Computed values

[HSE06+D3] hexagonal bismuth telluride chloride (BiTeCl) in P63mc: theoretical minimum direct band gap = 1.71 eV, theoretical fundamental gap including spin–orbit effects = 0.66 eV, crystallographic density D_x = 6.61 g/cm^3, formation energy with respect to competing phases = 1 meV atom⁻¹ [observed: band gap = 0.7 eV (polar hexagonal layered, optical spectroscopy)]
[hybrid DFT (HSE06)] rhombohedral CdGaSbTe in R3m: theoretical minimum direct band gap = 0.59 eV, crystallographic density D_x = 5.61 g/cm^3, formation energy with respect to competing phases = 45 meV atom⁻¹
[hybrid DFT (HSE06)] GaAlO3 in R32: theoretical minimum direct band gap = 6.18 eV [observed: GaAlO3 (alloy, R-3c): band gap = 6.45 eV (film, XPS energy-loss onset)]
[DFT (r2SCAN)] LaF3 in P63/mmc: theoretical minimum direct band gap = 6.84 eV [observed: LaF3 (P-3c1): band gap = 11.2 eV (at an unstated temperature)]
[hybrid DFT (HSE06)] orthorhombic CsZnAuSe2 in Cmme: theoretical minimum direct band gap = 2.81 eV
[hybrid DFT (HSE06)] monoclinic ZnBe2Te3 in Cc: theoretical minimum direct band gap = 3.11 eV
[r²SCANh] monoclinic Cu2MgSiSe2S2 in C2: theoretical minimum direct band gap = 2.53 eV, theoretical fundamental gap including spin–orbit effects = 2.50 eV, crystallographic density D_x = 4.12 g/cm^3, formation energy with respect to competing phases = 15 meV atom⁻¹
[hybrid DFT (HSE06)] α-zinc pyrovanadate: theoretical minimum direct band gap = 4.15 eV
[HSE06+D3] Bi4GeS7 in P-3m1: theoretical minimum direct band gap = 1.06 eV, crystallographic density D_x = 6.60 g/cm^3, formation energy with respect to competing phases = 65 meV atom⁻¹
[hybrid DFT (HSE06)] orthorhombic CuRuO4 in Pnc2: theoretical minimum direct band gap = 1.22 eV, crystallographic density D_x = 6.39 g/cm^3, formation energy with respect to competing phases = 191 meV atom⁻¹
[hybrid DFT (HSE06)] triclinic ScGeTe4 in P-1: theoretical minimum direct band gap = 0.48 eV
[hybrid DFT (HSE06)] CdZn3O4 in P3m1: theoretical minimum direct band gap = 1.75 eV, theoretical fundamental gap including spin–orbit effects = 1.74 eV, crystallographic density D_x = 5.97 g/cm^3, formation energy with respect to competing phases = 42 meV atom⁻¹ [observed: CdZn3O4 (alloy, P63mc): band gap = 2.46 eV (film, near-band-edge luminescence)]